When a cadmium substitutional on gallium (Cd_Ga) (3-fold site) in Ga2CS (space group P3m1, trigonal) (ε_biaxial = +2%, strain plane (0001) in the ordered-cell basis, Cd doping level 12.5%) is calculated with DFT (PBE), the computed maximum gap around the Fermi energy is 0.406 eV and the computed energy of the lowest unoccupied state relative to the highest occupied state is 0.000 eV.

We ran DFT (PBE) on a neutral germanium vacancy (V_Ge) in Ge2SiN4 (space group I-42d, tetragonal) (relative to the pure elements, supercell of 28 atoms) and found that its formation energy E_f is 7.77 eV.

We ran r²SCAN+SOC on the (1 0 0) Nb4CN2 surface (space group I-4m2, tetragonal) (t_film = 4.4 Å) and found that its workfunction is 3.22 eV.

We ran PET-OMat-S (machine-learned potential) on MnZrO3 (space group R3c, rhombohedral) (remark: not the ground state) and found that its Hill shear modulus is 64.98 GPa, its VRH Young's modulus is 171.6 GPa, its C11 is 260.9 GPa, its C12 is 134.9 GPa, its C13 is 109.5 GPa and its C33 is 218.1 GPa.

When a selenium substitutional on tellurium (Se_Te) in CdHgSTe (space group R3m, rhombohedral) (1 in every 7 substituted) is calculated with DFT (r2SCAN) (remark: doubtful: it includes the strain energy of another functional's geometry), the substitution energy is -0.46 eV.

We ran DFT (PBE) on platinum (space group R-3m, rhombohedral) (+2.4% biaxial strain in the (111) plane) and found that its mean density of states in a window of roughly ±0.4 eV centred on E_F is 1.480 states/eV per atom.

We ran DFT (r2SCAN) on the (0 1 0) orthorhombic silver sulfate surface (space group Fddd, orthorhombic) (t_film = 5.7 Å) and found that its nearest-neighbor distance averaged over all atoms is 1.729 Å, its vertical distance between the film's topmost and bottommost nuclei is 4.544 Å and its minimum nearest-neighbour distance is 1.469 Å.

When a neutral platinum vacancy (V_Pt) in PtTe (space group R-3m, rhombohedral) (28-atom supercell) is calculated with DFT (PBEsol), the mean density of states in a window of roughly ±0.4 eV centred on E_F is 0.457 states/eV per atom.

We ran hybrid DFT (HSE06) on the (1 0 0) Pb5SeTe4 surface (space group C2/m, monoclinic) (t_film = 19.8 Å) and found that its VBM depth below vacuum is 5.16 eV.

When the (11-20) ZrTiN2 surface (space group R-3m, rhombohedral) (t_film = 6.3 Å) is calculated with DFT (PBE), the nearest-neighbor distance averaged over all atoms is 2.062 Å, the vertical distance between the film's topmost and bottommost nuclei is 4.768 Å and the minimum nearest-neighbour distance is 1.959 Å.

We ran LAK on Co2Ta5NbS12 (space group P321, trigonal) (remark: doubtful: it includes the strain energy of another functional's geometry) and found that its formation energy per atom is -1.05 eV atom⁻¹.

We ran DFT (PBEsol) on O substituting for N (next to 4 Nb and 2 Ta) in TaNbN2 (space group Pmm2) (1 in 16) and found that its cell length a is 2.869 Å, its lattice parameter b is 2.928 Å, its lattice constant c is 5.076 Å, its mean dopant-site bond length (CN = 6) is 2.236 Å and its relative variation of the volume per atom is 0.082 %.

When the (110) surface of zinc-blende GaAs (space group F-43m) (22.4 Å film) is calculated with PBE+D3(BJ), the VBM depth below vacuum is 4.73 eV. When it is measured, the ionisation energy is 5.4 eV (single crystal, (110) face, cleaved surface, photoelectric yield spectra).

When a sheet of boron nitride (space group P-6m2, hexagonal) (5-layer) is calculated with revPBE, the computed minimum direct band gap is 4.510 eV. Measurements on BN (hexagonal (h-BN), P63/mmc) find a smallest direct gap of 6.45 eV (film, doped, 300 K, photocurrent excitation spectroscopy).

We ran revPBE on a zinc substitutional on lithium (Zn_Li) in LiSrTiH6 (space group F-43m, cubic) (1 in every 4 substituted) and found that its total spin magnetic moment of the cell is 5 Bohr magnetons and its maximum local spin moment is 0.683 Bohr magnetons.

When the (11-20) PtAg3Cu4 surface (space group R3m, rhombohedral) (t_film = 4.1 Å) is calculated with DFT (r2SCAN), the workfunction is 4.49 eV.